First-principles data

| compound | symmetry | system | method | remark | result | measured |
|---|---|---|---|---|---|---|
| 3R-CuAlO$_{2}$ | - | - | HSE06 | - | theoretical maximum gap around the Fermi energy 3.481 eV; theoretical highest occupied to lowest unoccupied eigenvalue gap 3.481 eV | - |
| Ca$_{3}$MnNiO$_{6}$ | R-3c, No. 167 | $\mathrm{V_{Ni}}^{0}$ defect, vs. pure elements, 44 atoms/cell | PBEsol | not the ground state | defect formation energy 1.3 eV | - |
| LaHfAu$_{2}$Ga$_{2}$ | Amm2, No. 38 | $\mathrm{V_{Ga}}^{0}$ defect, 24-atom supercell | PBEsol | doubtful: the average over energy may be far from the value at the Fermi level itself, and can even change the other way | average DOS within approximately ±0.4 eV of the Fermi level 0.676 states/eV per atom | - |
| Pt$_{5}$PdGe$_{2}$Si | Amm2, No. 38 | (010) facet, film thickness 17.1 Å | r2SCAN | - | electron work function 5.0 eV | - |
| CrIr$_{3}$ | P6$_{3}$/mmc, No. 194 | (0001) facet, film thickness 4.3 Å | PBEsol+SOC | - | average DOS within approximately ±0.2 eV of the Fermi level 1.408 states/eV per atom; largest local spin magnetic moment μ$_{spin}$ 2.311 Bohr magnetons; maximum absolute local orbital moment 0.105 Bohr magnetons | - |
| BaAu$_{3}$Si | R3m, No. 160 | (11-20) facet, film thickness 16.9 Å | LDA | doubtful: the cells may differ in a second way, such as a distortion that only some of them made, so their differences needn't come from the stated change | average DOS within approximately ±0.2 eV of the Fermi level 0.350 states/eV per atom | - |
| Ag$_{5}$Al | P4/mmm, No. 123 | $\mathrm{V_{Al}}^{0}$ defect, supercell of 24 atoms, under silver-rich conditions | HSE06 | doubtful: it includes the strain energy of another functional's geometry | defect formation energy 0.6 eV | - |
| hexagonal perovskite Ba$_{5}$Nb$_{4}$O$_{15}$ | - | $\mathrm{Sc_{Nb}}$ defect (3-fold site), 1 in every 4 substituted | PBEsol | - | theoretical maximum gap around the Fermi energy 2.202 eV; theoretical highest occupied to lowest unoccupied eigenvalue gap 0.000 eV | undoped Ba5Nb4O15 (P-3m1): band gap = 3.78 eV (powder, diffuse reflectance) |
| NiCuTe | F-43m, No. 216 | $\mathrm{Ni_{i}}^{0}$ defect, vs. pure elements, 24 atoms/cell | HSE06 | doubtful: it includes the strain energy of another functional's geometry | defect formation energy 0.4 eV | - |
| AgSnCrSe3 | Cmcm | (010) surface, 14.4 Å film | PET-OMat-S (machine-learned potential) | - | γ$_{surf}$ 0.2 J m⁻² | - |
| MgLa$_{3}$Al$_{2}$ | P4/mmm, No. 123 | - | r2SCAN | - | average DOS within approximately ±0.2 eV of the Fermi level 0.673 states/eV per atom | - |
| Pt$_{2}$NiCu$_{3}$ | C2/m, No. 12 | (100) facet, film thickness 3.9 Å | HSE06 | - | theoretical VBM–CBM gap 0.0 eV | - |
| MgNi$_{2}$Al | Fm-3m, No. 225 | (110) facet, film thickness 6.2 Å | HISS | - | average DOS within approximately ±0.2 eV of the Fermi level 0.420 states/eV per atom | - |
| Ti$_{3}$NTe | Cmcm, No. 63 | $\mathrm{Te_{Ti}}^{0}$ defect (site 1 of 2), vs. pure elements, 30 atoms/cell | SevenNet-0 (machine-learned potential) | - | defect formation energy 2.9 eV | - |
| Li$_{2}$AlPt$_{3}$Pd$_{6}$ | C2/m, No. 12 | - | r2SCAN-L | - | atomic volume 15 Å³/atom | - |
| Cs$_{2}$ZnSnTeSe$_{3}$ | Cm, No. 8 | - | RS-DDH | - | theoretical VBM–CBM gap 2.8 eV | - |